* Eu3TiO5 [I4/mcm]: PBE+U cell parameter a 6.930 Å, lattice constant c 11.54 Å
* orthorhombic Ti2ScKO6 [Pmm2]: DFT (PBE) cell parameter a 3.491 Å, b-axis length 7.552 Å, lattice constant c 4.886 Å, density ρ 3.554 g/cm³, mean nearest-neighbour distance 1.963 Å
* orthorhombic WGeSi [Ibam], under uniaxial strain of -2.4% in the [010] direction: DFT (r2SCAN) cell parameter a 8.021 Å, b-axis length 9.045 Å, lattice constant c 4.632 Å, density ρ 11.25 g/cm³, mean nearest-neighbour distance 2.576 Å, minimum distance from Si to its nearest neighbors 2.576 Å
* monoclinic Ni3CoSi8 [C2/m], under uniaxial strain of -1% in the [010] direction: DFT-LDA cell parameter a 12.50 Å, b-axis length 3.735 Å, lattice constant c 6.538 Å, density ρ 5.075 g/cm³, mean nearest-neighbour distance 2.287 Å, minimum distance from Si to its nearest neighbors 2.279 Å
* monoclinic Sn2NiCu2Ag3 [Pm], -2.25% equibiaxial strain in (001): DFT (PBE) cell parameter a 4.924 Å, b-axis length 4.463 Å, lattice constant c 6.030 Å, density ρ 9.361 g/cm³, mean nearest-neighbour distance 2.743 Å, minimum distance from Cu to its nearest neighbors 2.689 Å
* tetragonal Al4P3As [I-42m], -1% equibiaxial strain in (001): DFT (PBEsol) cell parameter a 5.467 Å, lattice constant c 11.15 Å, density ρ 2.747 g/cm³, mean nearest-neighbour distance 2.372 Å, minimum distance from P to its nearest neighbors 2.360 Å, d_max from P to its first coordination shell 2.370 Å
* orthorhombic Al9NbTaTi [Fmm2]: DFT (PBE) cell parameter a 5.445 Å, b-axis length 8.617 Å, lattice constant c 16.33 Å, density ρ 4.895 g/cm³, mean nearest-neighbour distance 2.712 Å
* La2GeBr2, freestanding sheet: DFT (r2SCAN) cell parameter a 4.425 Å, mean nearest-neighbour distance 3.086 Å, distance between the outermost atomic planes 6.953 Å, minimum distance from Br to its nearest neighbors 3.109 Å, d_max from Br to its first coordination shell 3.109 Å
* Cs2KMn2O4 [Cmcm]: PBE+U cell parameter a 6.450 Å, b-axis length 11.13 Å, lattice constant c 11.13 Å
* BaZrNi10 [P6/mmm], -1% biaxial strain in the (0001) plane: DFT (PBE) cell parameter a 4.855 Å, lattice constant c 8.077 Å, density ρ 8.212 g/cm³, mean nearest-neighbour distance 2.487 Å, minimum distance from Ni to its nearest neighbors 2.401 Å, d_max from Ni to its first coordination shell 2.803 Å
* monoclinic Al2ZnCuBe2 [Pm]: DFT (PBE) cell parameter a 5.701 Å, b-axis length 4.914 Å, lattice constant c 6.452 Å, density ρ 4.067 g/cm³, mean nearest-neighbour distance 2.311 Å, lattice parameter β (conventional cell) 114.8 °
* hexagonal Ga4Ti5 [P63/mcm], -2.4% equibiaxial strain in (0001): DFT (r2SCAN) cell parameter a 7.635 Å, lattice constant c 5.475 Å, density ρ 6.227 g/cm³, mean nearest-neighbour distance 2.610 Å, minimum distance from Ga to its nearest neighbors 2.573 Å, d_max from Ga to its first coordination shell 2.823 Å [expt.: unstrained Ga4Ti5 (P63/mcm): a = 7.861, c = 5.452 Å (diffraction)]
* monoclinic Ge5SnSiC5 [Pm]: DFT (PBEsol) cell parameter a 6.157 Å, b-axis length 3.250 Å, lattice constant c 8.335 Å, density ρ 5.678 g/cm³, mean nearest-neighbour distance 1.930 Å, lattice parameter β (conventional cell) 91.66 °
* luzonite-type InGa3N4: DFT (PBEsol) cell parameter a 4.619 Å, density ρ 6.402 g/cm³, mean nearest-neighbour distance 1.984 Å
* orthorhombic AuTe2I [Pmma], -2% equibiaxial strain in (001): DFT (PBEsol) cell parameter a 12.14 Å, b-axis length 3.998 Å, lattice constant c 4.834 Å, density ρ 8.193 g/cm³, mean nearest-neighbour distance 2.830 Å, minimum distance from I to its nearest neighbors 3.252 Å [expt.: AuTe2I (Pmma): a = 12.579, b = 4.056, c = 4.741 Å (diffraction, on the paper's own axes)]
* trigonal NbTaSeSTe2 [P3m1], under 2 GPa: r2SCAN+D3(BJ) cell parameter a 3.502 Å, lattice constant c 25.97 Å, density ρ 7.708 g/cm³, mean nearest-neighbour distance 2.609 Å, minimum distance from S to its nearest neighbors 2.463 Å, d_max from S to its first coordination shell 2.466 Å
* monoclinic ZnMgO2 [Cm]: DFT (PBEsol) cell parameter a 11.72 Å, b-axis length 3.267 Å, lattice constant c 7.638 Å, density ρ 4.261 g/cm³, mean nearest-neighbour distance 1.973 Å
* orthorhombic Hf2InKSe6 [Amm2], under 4 GPa: DFT (PBEsol) cell parameter a 9.879 Å, b-axis length 7.474 Å, lattice constant c 7.047 Å, density ρ 6.285 g/cm³, mean nearest-neighbour distance 2.650 Å
* Cu2ZnSnS4 [I-4], +2% biaxial strain in the (001) plane: DFT (PBEsol) cell parameter a 5.490 Å, lattice constant c 10.49 Å, density ρ 4.616 g/cm³, mean nearest-neighbour distance 2.318 Å, minimum distance from Cu to its nearest neighbors 2.292 Å, d_max from Cu to its first coordination shell 2.295 Å [expt.: unstrained Cu2ZnSnS4 (kesterite, I-4): a = 5.427, c = 10.84 Å; unstrained Cu2ZnSnS4 (tetragonal, I-4): density = 4.49 g/cm³]
* scotlandite (PbSO3): DFT (PBEsol) cell parameter a 4.474 Å, b-axis length 5.319 Å, lattice constant c 6.316 Å, density ρ 6.600 g/cm³, mean nearest-neighbour distance 1.748 Å, lattice parameter β (conventional cell) 105.9 ° [expt.: a = 4.542, b = 5.333, c = 6.413 Å (single crystal, X-ray diffraction, on the paper's own axes), density = 6.37 g/cm³ (scotlandite)]
* trigonal Zr2HfO6 [P-3m1]: DFT (PBE) cell parameter a 3.612 Å, lattice constant c 8.850 Å, density ρ 7.589 g/cm³, mean nearest-neighbour distance 2.207 Å, minimum distance from Zr to its nearest neighbors 2.213 Å, d_max from Zr to its first coordination shell 2.222 Å
* tetragonal NbTaO5 [I4mm]: DFT (r2SCAN) cell parameter a 5.250 Å, lattice constant c 9.582 Å, density ρ 4.451 g/cm³, mean nearest-neighbour distance 1.905 Å
* monoclinic V2K2O3F2 [C2/m]: PBE+U cell parameter a 12.17 Å, b-axis length 8.592 Å, lattice constant c 6.483 Å, lattice parameter β (conventional cell) 92.40 °
* Hf6TaC7 [C2/m]: DFT (PBE) cell parameter a 10.84 Å, b-axis length 3.267 Å, lattice constant c 9.793 Å, density ρ 12.86 g/cm³, mean nearest-neighbour distance 2.292 Å, lattice parameter β (conventional cell) 95.75 °
* orthorhombic Pt6Co2Dy2As [Amm2]: DFT (PBE) cell parameter a 4.260 Å, b-axis length 17.64 Å, lattice constant c 5.193 Å
* orthorhombic CoTaB [Pmmn]: DFT (PBE) cell parameter a 3.292 Å, b-axis length 16.95 Å, lattice constant c 5.880 Å
* monoclinic NiPt3Ge2Si2 [Pm], under uniaxial strain of +2.4% in the [001] direction: DFT (PBEsol) cell parameter a 5.479 Å, b-axis length 7.129 Å, lattice constant c 6.135 Å, density ρ 11.72 g/cm³, mean nearest-neighbour distance 2.406 Å, minimum distance from Si to its nearest neighbors 2.348 Å
* hexagonal Sn3Zn2O8 [P63mc], -3% equibiaxial strain in (0001): DFT (PBEsol) cell parameter a 6.080 Å, lattice constant c 9.631 Å, density ρ 6.623 g/cm³, mean nearest-neighbour distance 2.007 Å, minimum distance from O to its nearest neighbors 1.963 Å, d_max from O to its first coordination shell 2.232 Å
* monoclinic GeZrO4 [P21/m], under uniaxial strain of -1% in the [010] direction: DFT (PBE) cell parameter a 5.624 Å, b-axis length 3.678 Å, lattice constant c 7.039 Å, density ρ 5.307 g/cm³, mean nearest-neighbour distance 1.858 Å, minimum distance from Zr to its nearest neighbors 1.931 Å
* rutile IrO2, -1.5% equibiaxial strain in (001): DFT (PBE) cell parameter a 4.472 Å, lattice constant c 3.219 Å, density ρ 11.56 g/cm³, mean nearest-neighbour distance 1.962 Å, minimum distance from Ir to its nearest neighbors 1.962 Å, d_max from Ir to its first coordination shell 2.008 Å [expt.: unstrained IrO2 (C4 (rutile) type, P42/mnm): a = 4.5, c = 3.15 Å; unstrained IrO2 (P42/mnm): density = 11.7 g/cm³]
* GeSb2Te4, freestanding sheet: DFT (PBE) cell parameter a 4.258 Å, mean nearest-neighbour distance 2.983 Å, distance between the outermost atomic planes 11.13 Å, minimum distance from Te to its nearest neighbors 2.833 Å, d_max from Te to its first coordination shell 3.303 Å
* NbTaTe4, freestanding sheet: DFT (PBEsol) cell parameter a 3.627 Å, b-axis length 6.328 Å, mean nearest-neighbour distance 2.777 Å, distance between the outermost atomic planes 3.753 Å